Calculated properties

When Mg3SeS2 (space group Cc, No. 9) is calculated with DFT-HSE06, the net moment is 0.00 μB per atom.
When Zn2Ge2As3P (space group C2, No. 5) is calculated with DFT-HSE06, the net moment is 0.00 μB per atom.
We ran r2SCAN+U on Ra2BaNiO4 (space group P4/nmm) and found that its net moment is 0.00 μB per atom.
When MnFeAl2 (space group I4/mmm) is calculated with DFT-r2SCAN, the net moment is 0.00 μB per atom. When MnFeAl2 (alloy, Pm-3m) is measured, the saturation moment per atom is 0.4725 μB (5 K, vibrating sample magnetometry).
We ran r2SCAN+rVV10 on thallium rhenium technetium sulfide (Tl2ReTcS4) (space group R-3, No. 148) and found that its net moment is 0.00 μB per atom.
When ZnGaON (space group R3m, No. 160) is calculated with DFT-r2SCAN, the net moment is 0.00 μB per atom.
When hafnium(IV) nitride (space group Cmcm, No. 63) is calculated with DFT-HSE06, the net moment is 0.00 μB per atom.
When nickel cobalt oxide (NiCoO2) (space group P21/m, No. 11) is calculated with DFT-r2SCAN, the net moment is 0.00 μB per atom.
We ran r2SCAN+rVV10 on K2Ba4Zn5Sn29 intermetallic (space group R3m, No. 160) and found that its net moment is 0.00 μB per atom.
When strontium nickel oxide (Sr3NiO4) (space group Pmmm, No. 47) is calculated with r2SCAN+rVV10, the net moment is 0.00 μB per atom.
When Al3BC (space group P3m1, No. 156) is calculated with DFT-r2SCAN, the net moment is 0.00 μB per atom.
We ran DFT-r2SCAN on titanium tantalum germanide (Ti2Ta3Ge3) (space group P63/mcm, No. 193) and found that its net moment is 0.00 μB per atom.